Crystal	Space group	Case	lab value	Method	Remark	Result
Ag2 Co1 Cu4 Ni1	Pm	-	-	r²SCAN	-	average volume per atom 13 Å3/atom
Al1 As2 Ga2 P1	Cm	(010) facet, thickness t = 7.9 Å	-	HSE06@PBE	-	electron affinity (EA) 3.8 eV
Al2 B3 Ga1 N6	Cm	neutral Ga on the B site (site 1 of 3), 36-atom supercell	-	PBE+D3(BJ)	-	mean radial displacement of the defect's first coordination shell (positive outward) 0.238 Å; maximum host-atom displacement Δr_max 0.285 Å
Al4 As1 P3	Amm2	Hg atom occupying an Al lattice site (next to 4 P), 1-in-16 doping, with -1.2% equibiaxial strain parallel to (001)	-	r2SCAN+rVV10	doubtful: it includes the strain energy of another functional's geometry	energy of substitution 2.7 eV
Al1 As2 In1	P-3m1	Sn atom occupying an As lattice site, 12.5% Sn doping	-	vdW-DF-C09	-	electronic DOS in a window of about ±0.4 eV centered on the Fermi energy 0.363 states/eV per atom
Pt1 Se4 Sn1	-	ultrathin sheet	-	revPBE	-	electron affinity (EA) 4.5 eV
Ba2SrSn3O9	P-3m1	-	-	r²SCAN	-	electron band mass 0.20 mₑ
Se	C2	-	Se (P21/c): volume = 29.81 Å³/atom (299 K, diffraction)	MACE-MPA-0+D3(BJ) (machine-learned potential)	doubtful: it relaxed to a cell whose proportions differ from the given one's by over 8%	average volume per atom 29 Å3/atom
Ge1 N8 Si3 Sn2	Pm	-	-	PBE	-	electron band mass 0.32 mₑ
FeB-type titanium monosilicide	Pnma	(100) facet, thickness t = 16.3 Å	-	PBE	-	avg. NN distance rNN 2.473 Å; film thickness t from the outermost nuclear positions 14.69 Å; separation of the closest pair of atoms 2.382 Å
Bi1 Sb3 Se2 Te4	Cm	-	-	PBE+D3(BJ)	-	lattice constant a 19.77 Å; b 4.214 Å; c 7.308 Å; mass per unit volume 6.830 g/cm³; avg. NN distance rNN 2.989 Å; lattice angle β of the conventional cell 97.03 degrees
Bi1 Nb1 Te4	Pmn21	-	-	PBE+D3(BJ)	-	electronic DOS in a window of about ±0.4 eV centered on the Fermi energy 0.475 states/eV per atom
Se1 Te1 W1	P63mc	ultrathin sheet, 2 ML	-	r2SCAN+rVV10	doubtful	electron affinity (EA) 3.4 eV
Bi2 Ge1 Te4	R3m	ultrathin sheet, 1-layer-thick film	-	rev-vdW-DF2	doubtful	electron affinity (EA) 4.4 eV
Y2CH2	P-3m1	N atom occupying a C lattice site, site fraction 1/6	-	vdW-DF-C09	doubtful: it includes the strain energy of another functional's geometry	energy of substitution -3.7 eV
As3 Ga4 In2 P2 Sb1	P1	-	-	PET-OMAD-S (machine-learned potential)	-	average volume per atom 24 Å3/atom